Compound  Symmetry  Case  Functional  Remark  Result  experimental value
BaGe₂Mg₂  I4/mmm, tetragonal  -  DFT (PBEsol)  -  ΔE_f -0.51 eV atom⁻¹  -
Cl₂Se₂Th  C2/m, monoclinic  (001) biaxial strain, ε = +1.5%  rVV10  -  elastic strain energy 2.597 meV atom⁻¹; direction-averaged in-plane stress σ_ip (positive for tension) 0.928 GPa  -
Cl₄Cs₄ITl  I4/m, tetragonal  -  DFT (r2SCAN)  -  average high-frequency dielectric constant 2.733; n_∞ (orientational average) 1.653; signed birefringence (n_ε − n_ω) 0.106  -
CaSrTe₂  R-3m, rhombohedral  -  PET-OMat-S (machine-learned potential)  -  cell volume per atom 35.3 Å³/atom  -
Ba₅O₁₅Sb₄  P-3m1, trigonal  -  hybrid DFT (HSE06)  -  calculated smallest direct gap 0.956 eV  -
Bi₂CaMg₂  P-3m1, trigonal  P = 0.5 GPa  r2SCAN-L  -  cell volume per atom 29.4 Å³/atom  Bi2CaMg2 (P-3m1) at ambient pressure: volume 29.76 Å³/atom (diffraction)
HfMoN  P4/nmm, tetragonal  -  PET-MAD-S 1.6 (machine-learned potential)  -  elastic tensor component C44 144.6 GPa; isotropic Poisson ratio (VRH) 0.230; polycrystalline longitudinal sound velocity 6.034 km s⁻¹; polycrystalline transverse sound velocity 3.571 km s⁻¹; θ_D^el 499.0 K  -
AlCuGaHf  Pmmm, orthorhombic  -  HSE12s  without LO-TO splitting  highest-frequency Γ mode without LO–TO splitting 319 cm⁻¹  -
Sn7Si  R3m  -0.75% biaxial strain in the (11-20) plane  HSEsol  -  cell volume per atom 31.8 Å³/atom  -
Al₄P₂Sb₃Sc  P1, triclinic  -  DFT (PBEsol)  -  m_h* (harmonic average over directions) 0.669 m₀; G_H 19.42 GPa; polycrystalline Young's modulus (Hill) 52.57 GPa; max. Γ phonon freq. (computed cell) 405.6 cm⁻¹; mixing energy relative to ScAl₄P₅ and ScAl₄Sb₅ in the I-4 structure 29.52 meV atom⁻¹; isotropic Poisson ratio (VRH) 0.353  -
Cl₈InK₂Tl  I-4, tetragonal  P = 3 GPa  AM05  -  cell volume per atom 26.9 Å³/atom  -
Ga₃NPSb  P3m1, trigonal  P = 4 GPa  DFT (r2SCAN)  -  calculated band gap 0.00 eV  -
CaO₈Tc₂  P-3m1, trigonal  -  vdW-DF2  -  cell volume per atom 17.4 Å³/atom  -
As₅P₃Ta₄  P1, triclinic  -  GAM  -  cell volume per atom 16.7 Å³/atom  -
CoGe2  C2/m  -  hybrid DFT (HSE06)  doubtful: it includes the strain energy of another functional's geometry  ΔE_f 0.10 eV atom⁻¹  -
Cr₃MoW₂  Amm2, orthorhombic  -  hybrid DFT (HSE06)  doubtful: the reference from which the result counts may be unsound  ΔE_f 0.59 eV atom⁻¹  -